Computed values

formula; space group; case; method; remark; result; lab value
Sc4BiTeS2; Pmmm; -; PET-OMat-S (machine-learned potential); doubtful: the cell and its end members may not have kept one structure; energy of mixing from Sc4BiS3 and Sc4BiTe3 in the Pmmm structure 115.6 meV/atom; -
MnP-type FeAs; Pnma; (001) surface, 11.8 Å film; BEEF-vdW; not the ground state; "density of states within about 0.2 eV of the Fermi level 1.016 states/eV per atom; spin polarisation near the Fermi level -48.70 %; largest spin moment on one atom 1.668 μB"; -
La2Ni3IrGe4; Cmm2; In substituting for Ge (next to 2 Ir and 2 Ni), 1 in 12; BEEF-vdW; doubtful: it includes the strain energy of another functional's geometry; substitution energy 0.84 eV; -
vacancy-ordered double perovskite Rb2ZrCl6; Fm-3m; neutral Cl interstitial, 36-atom cell, from the pure elements; SevenNet-l3i5 (machine-learned potential); -; formation energy 0.32 eV; -
SrCa5SSe3Te2; Cm; -; hybrid DFT (HSE06); -; energy of mixing from Ca6SSe3Te2 and Sr6SSe3Te2 in the C2/m structure 12.59 meV/atom; -
cobalt gallium germanide (CoGaGe); P4/nmm; (100) slab, 3.9 Å slab; SevenNet-l3i5 (machine-learned potential); -; surface energy 0.86 J/m²; -
Hf6CoP2; P31m; Ta substituting for Hf (14-fold site), 1 in 18; DFT (r2SCAN); -; substitution energy 0.12 eV; -
intermetallic RhAl3; P4_2/mnm; Ir(Rh) center, 1 out of 8; DFT (r2SCAN); -; "lattice constant a 6.523 Å; lattice constant c 6.364 Å; mean distance from the doped site to its 9 nearest neighbours 2.537 Å; change in volume per atom 0.223 %"; -
Sc8As3SeS4; R-3m; Te(S) center (site 1 of 2), 1 out of 8; hybrid DFT (HSE06); -; substitution energy 2.22 eV; -
D022 niobium trialuminide; I4/mmm; Hf(Al) center (site 1 of 2), 1 out of 27; hybrid DFT (HSE06); -; density of states within about 0.4 eV of the Fermi level 0.128 states/eV per atom; -
praseodymium rhodium silicide (PrRh2Si2); I4/mmm; (100) slab, 4.0 Å slab; vdW-DF2; doubtful: it includes the strain energy of another functional's geometry; surface energy 1.25 J/m²; -
La3NTeSe; P2_1/m; (010) slab, 4.2 Å slab; optB88-vdW; -; density of states within about 0.2 eV of the Fermi level 0.821 states/eV per atom; -
Ca3Al2P4; C2/c; Ge substituting for P (6-fold site), 1 in 16; DFT-PBEsol; -; substitution energy 2.32 eV; -
intermetallic MgFe2; Fd-3m; Pb(Mg) center, 1 out of 8; DFT-PBEsol; -; substitution energy 0.81 eV; -
Bi2Sb4S2Te7; P3m1; Cl(Te) center (site 5 of 7), 1 out of 21; DFT (LDA); doubtful: the cells may differ in a second way, such as a distortion that only some of them made, so their differences needn't come from the stated change; substitution energy -0.75 eV; -
orthorhombic CaTiO3; Pnma; -; r2SCAN+rVV10; -; "calculated widest gap near the Fermi level 2.835 eV; calculated gap between filled and empty levels 2.835 eV"; band gap = 3.24 eV (powder, diffuse reflectance)